Computed values

Task: estimate the DFT (LDA) result for beta-TeO3.
Answer: volume per atom 11.3 Å³ per atom
When it is measured, the volume is 11.27 Å³/atom (diffraction).

Q: What does DFT-PBEsol give for In2Ca3Ge in Cmmm?
A: The B0 is 41 GPa.

Task: estimate the HISS result for MgPb4S5 in R-3m.
Answer: computed band gap Eg 0.92 eV

Q: What does DFT (LDA) give for TiRuNiZn in Pmmm?
A: The near-Fermi-level density of states (DOS, window half-width ≈ 0.2 eV) is 0.209 states/eV per atom and the Fermi-surface average of vF is 3.638 10⁵ m/s.

Task: estimate the MACE-MPA-0 (machine-learned potential) result for BeCdSn2Sb4 in I-42m.
Answer: volume per atom 31.7 Å³ per atom

Q: What does DFT-r2SCAN give for GaZnCsF6 in P312?
A: The static εr is 5.4.

Q: What does DFT-HSE06 give for BeHg2STe2 in P3m1?
A: The computed band gap Eg is 0.38 eV.

Q: What does DFT-r2SCAN give for BaPbSe2 in P63/mmc?
A: The hole effective mass (harmonic mean over directions) is 0.577 m₀.

Task: estimate the DFT-PBEsol result for AsNbO4 in I41/a.
Answer: lowest zone-center optical phonon frequency (negative if imaginary) -166.2 cm-1

Task: estimate the DFT-PBEsol result for PbSr3O4 in Amm2 (+3% biaxial strain parallel to (100)).
Answer: elastic strain energy 14.46 meV atom⁻¹ and average in-plane normal stress (+ tensile, − compressive) 4.152 GPa

Task: estimate the DFT-PBEsol result for SnGeO4 in Pmmm (uniaxially strained by +4.5% along [100], zero transverse strain).
Answer: elastic strain energy 26.88 meV atom⁻¹ and applied uniaxial stress (σ > 0 for tension) 16.61 GPa

Q: What does HSE06+D3(BJ) give for In3Te4 in R-3m (uniaxially strained by +1.5% along [1-100], zero transverse strain)?
A: The near-Fermi-level density of states (DOS, window half-width ≈ 0.2 eV) is 0.175 states/eV per atom, the elastic strain energy is 1.747 meV atom⁻¹ and the applied uniaxial stress (σ > 0 for tension) is 1.215 GPa.

Q: What does DFT-PBEsol give for Cu2AuMg in I4/mmm?
A: The single-crystal elastic constant C13 is 111.9 GPa, the single-crystal elastic constant C33 is 153.4 GPa, the single-crystal elastic constant C44 is 74.11 GPa, the Drude plasma energy ħω_p averaged over directions is 8.094 eV, the basal-plane Drude plasma energy ħω_p is 7.783 eV and the Drude plasma energy ħω_p along the c axis is 8.681 eV.

Q: What does DFT-r2SCAN give for Ir2HfSc2 in P-3m1?
A: The volume per atom is 19.7 Å³ per atom.

Q: What does DFT-HSE06 give for SnAg5 in P-62m?
A: The volume per atom is 18.6 Å³ per atom.

Q: What does WC give for CdZn3Mg2S2Se4 in P1?
A: The computed min. direct gap is 1.832 eV.

Q: What does TASK give for Li6TePo2 in Immm (remark: doubtful)?
A: The electron effective mass is 0.35 m₀.

Task: estimate the HISS result for SnPt2TiCa in I-4m2.
Answer: volume per atom 20.4 Å³ per atom

Q: What does DFT (LDA) give for 2H-WS2 in P6_3/mmc (-1% biaxial strain parallel to (0001))?
A: The computed min. direct gap is 1.883 eV.
Measurements on WS2 (P63/mmc) find a smallest direct gap of 1.97 eV (roughly, as the A exciton's energy, at an unstated temperature, by spectroscopic ellipsometry, on exfoliated multilayer flakes).

Q: What does PET-MAD-S 1.6 (machine-learned potential) give for CdBaOPo in P6_3mc?
A: The G_VRH is 19.90 GPa, the Hill Young's modulus EH is 51.86 GPa, the single-crystal elastic constant C11 is 77.64 GPa, the single-crystal elastic constant C12 is 38.48 GPa, the single-crystal elastic constant C13 is 28.52 GPa and the single-crystal elastic constant C33 is 57.15 GPa.

Q: What does DFT-r2SCAN give for Ag2SOH2 in Pmn2_1?
A: The electron effective mass is 0.81 m₀.

Q: What does DFT (LDA) give for AlV4MgC2 in P-6m2?
A: The volume per atom is 12.1 Å³ per atom.

Q: What does DFT-r2SCAN give for CoAgCuBr4 in I-4 (+3% [110] uniaxial strain)?
A: The largest atomic spin magnetic moment is 2.502 μB, the elastic strain energy is 1.073 meV atom⁻¹ and the applied uniaxial stress (σ > 0 for tension) is 0.418 GPa.

Task: estimate the HSE12s result for InAl3N2As2 in P3m1 (+1.2% shear strain between [1-100] and [11-20]).
Answer: computed band gap Eg 0.00 eV